DFT results

| compound | space group | case | measured | method | remark | result |
|---|---|---|---|---|---|---|
| Co | Fm-3m | - | bulk modulus 182 GPa (300 K) | DFT (LDA) | - | incompressibility 275 GPa |
| Co2Cu | P-3m1 | - | - | MS2 | - | calculated band gap 0.00 eV |
| InAl2N3 | Cmc21 | +3% biaxial strain in the (001) plane | - | MACE-MPA-0 (machine-learned potential) | without LO-TO splitting | ω_max(Γ) 671 cm^-1 |
| V2SnPtSe8 | P3m1 | - | - | DFT (LDA) | - | magnetization M 0.19 μB/atom |
| SnHfSi2O8 | I-4m2 | - | - | HSE06@PBE | - | calculated E_g (direct) 4.413 eV |
| Zr2HfO6 | P-3m1 | at 8 GPa | - | DFT-PBE | - | volume change -3.074 % |
| SnRbBr3 | Pm-3m | - | - | DFT-r2SCAN | - | hole eff. mass (directional harmonic avg.) 0.057 mₑ |
| Ag2Au3 | P-3m1 | on the lattice of Au3In2 | - | DFT-r2SCAN | - | near-Fermi-level density of states (DOS, window half-width ≈ 0.2 eV) 0.269 states/eV per atom |
| MoS2 | - | 2D sheet, on the lattice of MoSe2 | - | HSE03 | - | calculated E_g (direct) 1.639 eV |
| PdCoGeSi | Pmm2 | on the lattice of CoNiGeSi | - | MS2 | - | near-Fermi-level density of states (DOS, window half-width ≈ 0.2 eV) 0.221 states/eV per atom; average band velocity magnitude at E_F 5.520 10⁵ m/s; maximum spin magnetic moment on a single atom 0.600 μB |
| VFeO3 | R3c | - | - | DFT-r2SCAN | - | volume 10.0 Å^3/atom |
| LiPO2 | P3m1 | - | - | DFT (LDA) | - | conduction-band effective mass 1.13 mₑ |
| HfSe2 | Fm-3m | - | - | DFT (LDA) | - | E_form -0.97 eV per atom |
| PdCoGe | P3m1 | - | - | DFT-PBE | - | magnetization M 0.35 μB/atom |
| ordered SnS0.25Se1.75 | P3m1 | - | - | rev-vdW-DF2 | - | volume 25.8 Å^3/atom |
| MoSe2 | - | 2D sheet, on the lattice of MoS2 | - | PBEsol+SOC | - | calculated band gap 1.28 eV |